Simulation summary

| formula | space group | system | experiment | theory | remark | result |
|---|---|---|---|---|---|---|
| trigonal Ge3S4Te2 | P3m1, No. 156 | +1% biaxial strain in the (0001) plane | - | r2SCAN-L | - | DOS near E_F (about ±0.2 eV) 0.534 states/eV per atom |
| monoclinic Mo5Ni2 | C2/m, No. 12 | at 6 GPa | - | r2SCAN+rVV10 | - | DOS near E_F (about ±0.2 eV) 0.763 states/eV per atom |
| CrB-type VB | - | - | - | r2SCAN | - | DOS near E_F (about ±0.2 eV) 0.288 states/eV per atom; mean carrier speed at the Fermi energy 4.147 10⁵ m/s |
| trigonal Ir7RhNi2 | P3m1, No. 156 | +3% uniaxial strain along [0001] | - | optB86b-vdW | doubtful: the average over energy may be far from the value at the Fermi level itself, and can even change the other way | DOS near E_F (about ±0.2 eV) 1.496 states/eV per atom |
| CrCo2Ge | P4/mmm | - | - | PBEsol+SOC | - | DOS near E_F (about ±0.2 eV) 0.504 states/eV per atom; maximum spin magnetic moment on a single atom 2.065 Bohr magnetons; maximum on-site orbital magnetic moment (absolute value) 0.020 Bohr magnetons |
| hexagonal Mn3Ga | P63/mmc, No. 194 | at 6 GPa | Mn3Ga (I4/mmm) at ambient pressure: ordered moment 3 μB (powder, for Mn, neutron diffraction) | rSCAN | not the ground state | DOS near E_F (about ±0.2 eV) 0.870 states/eV per atom; spin polarisation near the Fermi level -12.22 %; maximum spin magnetic moment on a single atom 1.912 Bohr magnetons |
| hexagonal FeCoSi | P63/mmc, No. 194 | - | - | PBEsol+SOC | - | DOS near E_F (about ±0.2 eV) 1.044 states/eV per atom; maximum spin magnetic moment on a single atom 1.879 Bohr magnetons; maximum on-site orbital magnetic moment (absolute value) 0.057 Bohr magnetons |
| monoclinic InGa2AlP2N2 | P2, No. 3 | - | - | PBEsol | - | DOS near E_F (about ±0.2 eV) 0.084 states/eV per atom |
| tetragonal Y2ZrIr3 | P4/mmm, No. 123 | +1% biaxial strain in the (001) plane | - | BLYP | doubtful | DOS near E_F (about ±0.2 eV) 0.564 states/eV per atom |
| trigonal TaW2S2Se4 | P3m1, No. 156 | at 1 GPa | - | rVV10 | - | DOS near E_F (about ±0.2 eV) 0.342 states/eV per atom |
| cubic Pd7Ge | Fm-3m, No. 225 | +2.4% biaxial strain in the (001) plane, other dimensions held | - | rSCAN | - | DOS near E_F (about ±0.2 eV) 1.299 states/eV per atom |
| AgInSn5 | P4/mmm | - | - | HSE06 | - | DOS near E_F (about ±0.2 eV) 0.396 states/eV per atom |